First-principles data

Q: What does r2SCAN give for cubic Rb$_{3}$Bi?
A: The formation energy per atom is -0.47 eV per atom.

Q: What does r2SCAN give for tetragonal AgTlTe$_{2}$ in I-4m2?
A: The formation energy per atom is -0.05 eV per atom.
Measurements on it find a formation enthalpy of -71.51 kJ/mol (298 K, EMF).

Q: What does PET-MAD-S 1.6 (machine-learned potential) give for anti-NiAs-type niobium nitride?
A: The formation energy per atom is -1.34 eV per atom.
In experiments on NbN (phase not stated), the formation enthalpy is -59 kcal/mol (298 K).

Task: estimate the PBE result for trigonal Ta$_{5}$FeB$_{4}$ in P-3m1.
Answer: formation energy per atom -0.39 eV per atom

Q: What does MACE-MPA-0 (machine-learned potential) give for cubic ZrNi$_{5}$ in F-43m?
A: The formation energy per atom is -0.32 eV per atom.
Measurements on it find a formation enthalpy of -209.9 kJ/mol (powder, calorimetry).

Q: What does PET-OMAD-S+D3(BJ) (machine-learned potential) give for WMoS2Se2 in P-6m2?
A: The formation energy per atom is -0.83 eV per atom.

Task: estimate the PBE+D3 result for orthorhombic In$_{4}$B$_{4}$As$_{3}$Sb$_{5}$ in Pmm2.
Answer: formation energy per atom 0.33 eV per atom

Task: estimate the r²SCAN+D4 result for trigonal NaInBr$_{4}$ in P3m1.
Answer: formation energy per atom -1.09 eV per atom

Task: estimate the LDA result for AuGaSeTe in R3m (remark: doubtful: it includes the strain energy of another functional's geometry).
Answer: formation energy per atom -0.09 eV per atom

Q: What does PBE give for tetragonal Li$_{2}$CuS$_{2}$ in I-4?
A: The formation energy per atom is -0.77 eV per atom.

Task: estimate the PBEsol result for monoclinic PbSn$_{2}$O$_{3}$ in P2$_{1}$/m.
Answer: formation energy per atom -1.30 eV per atom

Task: estimate the PBEsol result for rhombohedral Zr$_{5}$C$_{2}$N$_{3}$ in R-3m (remark: doubtful: it includes the strain energy of another functional's geometry).
Answer: formation energy per atom -1.63 eV per atom

Task: estimate the PBEsol result for orthorhombic HfMoO$_{5}$ in Amm2 (remark: doubtful: it includes the strain energy of another functional's geometry).
Answer: formation energy per atom -2.57 eV per atom

Q: What does PBE give for tetragonal ordered SrTi$_{0.5}$Zr$_{0.5}$O$_{3}$ in P4/mmm (remark: doubtful: it includes the strain energy of another functional's geometry)?
A: The formation energy per atom is -3.31 eV per atom.

Task: estimate the PBE result for rhombohedral Sn$_{3}$PbSi in R3m.
Answer: formation energy per atom 0.19 eV per atom

Task: estimate the PBE result for CoIrSi2 in P4/mmm (remark: doubtful: it includes the strain energy of another functional's geometry).
Answer: formation energy per atom -0.33 eV per atom